Computed values

LiCo6Bi4 (P-6m2) by DFT (PBEsol) -> density of states within about 0.4 eV of the Fermi level 1.072 states/eV per atom, spin polarisation near the Fermi level -36.36 %, largest spin moment on one atom 1.189 μB
cubic Laves phase Au2Na by r2SCAN meta-GGA -> density of states within about 0.2 eV of the Fermi level 0.229 states/eV per atom
B4N3Sb (P-6m2) by r2SCAN+D3(BJ) -> volume 13 Å³/atom
Ge3N8Si2Sn (Pm), under +4.5% shear between [001] and [010] by DFT (PBEsol) (remark: doubtful) -> hole mass (harmonic mean over directions) 1.811 m_e
Cd3Hg3S5Se (P3m1) by MACE-MPA-0 (machine-learned potential) (remark: without LO-TO splitting) -> highest zone-center phonon 269 cm-1
InN, +1.5% (0001) biaxial strain by GFN1-xTB (tight binding) -> energy relative to the unstrained cell 3.202 meV/atom, mean in-plane stress, positive in tension 1.938 GPa
Sb2Se3 (C2/m) by PBE+D3(BJ) -> volume 26 Å³/atom [experiment: Sb2Se3 (Pnma): volume = 27.09 Å³/atom (diffraction)]
MoO6W (P4cc), -2.4% (001) biaxial strain by DFT (PBEsol) -> lowest optical phonon at the zone centre (negative if imaginary) -88.41 cm⁻¹
2H-CuO2Sc (P6_3/mmc), +2.4% (10-10) biaxial strain by r2SCAN meta-GGA -> volume 13 Å³/atom [experiment: unstrained CuO2Sc (P63/mmc): volume = 12.74 Å³/atom (290 K, diffraction)]
Pd2Sn2TiZr (P-4m2), under an applied pressure of 6 GPa by DFT (PBE) -> volume 20 Å³/atom
CCrNTi (Cm), +3% (001) biaxial strain by MACE-MPA-0 (machine-learned potential) -> volume 9 Å³/atom
SnSi4C2Ge3 (Cm) by r2SCAN meta-GGA (remark: doubtful: it includes the strain energy of another functional's geometry) -> formation energy 0.3 eV/atom
Ga2InSb3 (Imm2) by PET-MAD-S 1.6 (machine-learned potential) -> bulk modulus 45 GPa
O5Ta2 (I4/mmm), under an applied pressure of 5 GPa by HSE06@PBE -> calculated band gap 3.6 eV [experiment: O5Ta2 (phase not stated) at ambient pressure: band gap = 3.9 eV]
BaFLiTe (P4/nmm), -0.8% (110) biaxial strain by DFT (PBEsol) -> energy relative to the unstrained cell 0.649 meV/atom, mean in-plane stress, positive in tension -0.524 GPa
Mo2ReS8W (P3m1), +1.2% (0001) biaxial strain by PBE+D3(BJ) -> strain normal to the (0001) plane -0.530 %